Calculations on 1T-vanadium(IV) selenide with r2SCAN+D3(BJ) yield a density of states N(E) averaged over approximately E<sub>F</sub> ± 0.2 eV of 0.514 states/eV per atom, an average v<sub>F</sub> of 1.739 10⁵ m/s, a DOS spin polarization near E<sub>F</sub> of 83.97 % and a max. atomic spin moment m<sub>s</sub> of 1.319 Bohr magnetons.

Calculations on ramsdellite TiO2 (space group Pnma) with r2SCAN+D3(BJ) yield an average volume per atom of 11 Å^3/atom. In the lab, it shows a volume of 11.43 Å³/atom (diffraction).

Calculations on Mg2Cu (space group P-3m1) with EAM (force field) yield an average volume per atom of 19 Å^3/atom. Experiment gives Mg2Cu (Fddd) a volume of 18.22 Å³/atom (diffraction).

With r2SCAN, we obtain for AgC2N3 (space group Pnma) (+1.5% biaxial strain in the (001) plane) a strain energy per atom of 0.138 meV per atom and a ⟨σ<sub>∥</sub>⟩ (tension positive) of 0.345 GPa.

Calculations on cubic ruthenium metal (space group Pm-3n) with HSE06 yield a calculated electronic band gap of 0.0 eV. As measured, Ru (hexagonal, P63/mmc) has a band gap of 0 eV (a metal, no gap).

With LDA, we obtain for Ba3Mg2Cu2Bi4 (space group P-3m1) a ΔH<sub>f</sub> of -0.6 eV per atom.

Calculations on KBiHf2O6 (space group R3) with HSE06+BSE yield a reflectance R at λ = 589 nm of 14.50 % and a refractive index n (λ = 589 nm) of 2.230.

Calculations on Ni2CoAgIn2 (space group Amm2) with PBEsol yield a density of states N(E) averaged over approximately E<sub>F</sub> ± 0.2 eV of 0.847 states/eV per atom, a DOS spin polarization near E<sub>F</sub> of -41.90 % and a max. atomic spin moment m<sub>s</sub> of 1.747 Bohr magnetons.